DFT results

Na$_{2}$O$_{4}$TlV (I$\bar{4}$2m)
functional: HSE06
calculated band gap: 4.39 eV

LiRaSF (P4/nmm)
functional: DD-r2SCANH with spin-orbit coupling
calculated band gap: 5.81 eV

O$_{3}$Rb$_{2}$Ti (Cmcm)
functional: HSE06
calculated band gap: 5.23 eV

LaOSbSe$_{2}$ (P2/c), start: r²SCAN
functional: GW (G0W0@r2SCAN)
calculated band gap: 1.24 eV
lab value: LaOSbSe2 (P4/nmm): band gap 1.0 eV (powder, diffuse reflectance)

IK$_{3}$Na$_{2}$Se$_{4}$ (R3m)
functional: HSE06
calculated band gap: 1.88 eV

KCdAs (P63/mmc)
functional: HSE06
calculated band gap: 0.48 eV

LiBeN (Pnma)
functional: HSE06
calculated band gap: 4.06 eV

Cl$_{7}$Co$_{2}$W (Pm)
functional: r2SCAN+U
calculated band gap: 2.51 eV

AgBe2AlTe4 (I-4)
functional: HSE06
calculated band gap: 2.33 eV

H$_{3}$Na$_{2}$Pd (P4/mmm)
functional: HSE06
calculated band gap: 1.07 eV

CdF$_{4}$Ni (P$\bar{4}$2$_{1}$m)
functional: r2SCAN+U
calculated band gap: 3.80 eV

Pt2SeS (P-4m2)
functional: HSE06
calculated band gap: 1.37 eV